First-principles data

According to a learned potential, on a structure that the potential relaxed and DFT didn't, CoAs3 (Im-3) has a MLIP-relaxed volume (no DFT relaxation) of 17.08 Å3/atom, an energy of formation ΔE_f from a machine-learned interatomic potential at the geometry optimized with that potential rather than DFT of -0.349 eV/atom and a ML-potential decomposition energy (negative if stable, structure relaxed by the potential and not by DFT) of -66 meV/atom. Measurements on it find a volume of 17.26 Å³/atom (diffraction).

According to a learned potential, on a structure that the potential relaxed and DFT didn't, ScVO4 (P2/c) has a MLIP-relaxed volume (no DFT relaxation) of 10.07 Å3/atom, an energy of formation ΔE_f from a machine-learned interatomic potential at the geometry optimized with that potential rather than DFT of -3.041 eV/atom and a ML-potential decomposition energy (negative if stable, structure relaxed by the potential and not by DFT) of 39 meV/atom. Experimentally, ScVO4 (I41/amd) has a volume of 11.79 Å³/atom (296 K, diffraction).